Computed values

Task: estimate the DFT-PBE result for rock-salt InN (Fm-3m) (remark: without LO-TO splitting).
Answer: top zone-centre optical mode 240 1/cm
Experimentally, InN (F-43m) has a highest zone-centre phonon of 457 cm⁻¹ (film, Raman scattering).

Task: estimate the SevenNet-l3i5 (machine-learned potential) result for Ta2NbP3 (P-62m) (remark: without LO-TO splitting).
Answer: top zone-centre optical mode 362 1/cm

Q: What does DFT-PBE give for SnGeO4 (F-43m) (on the lattice of TiGeO4) (remark: without LO-TO splitting)?
A: The top zone-centre optical mode is 1129 1/cm.

Task: estimate the CHGNet 0.3.0 (machine-learned potential) result for cubic silver(I) oxide (remark: without LO-TO splitting).
Answer: top zone-centre optical mode 409 1/cm
When Ag2O (Pn-3m) is measured, the highest zone-centre phonon is 540 cm⁻¹ (powder, 300 K, far-infrared absorption).

Task: estimate the DFT-PBE result for Li2ZnOSe (P4/mmm) (remark: without LO-TO splitting).
Answer: top zone-centre optical mode 490 1/cm

Task: estimate the GFN1-xTB (tight binding) result for GeSi7 (Pmm2) (at 1 GPa) (remark: without LO-TO splitting).
Answer: top zone-centre optical mode 451 1/cm

Q: What does Stillinger-Weber (force field) give for Hg2SSe (P3m1) (remark: without LO-TO splitting)?
A: The top zone-centre optical mode is 341 1/cm.

Q: What does PET-OMAD-S (machine-learned potential) give for CsN3 (P4/mmm) (remark: without LO-TO splitting)?
A: The top zone-centre optical mode is 2108 1/cm.
In experiments on CsN3 (I4/mcm), the highest zone-centre phonon is 2022 cm⁻¹ (azide antisymmetric stretch (nu3), infrared active).